- CrFeCoSi [F-43m]: PBEsol magnetic moment per atom 0.6 μB/atom; vs observed: CrFeCoSi (alloy, Fm-3m): saturation moment per atom = 0.705 μB (saturation magnetization)
- Cu2HgSiSe2Te2 [C2]: GW (G0W0 from r²SCAN) calculated Eg^dir 0.414 eV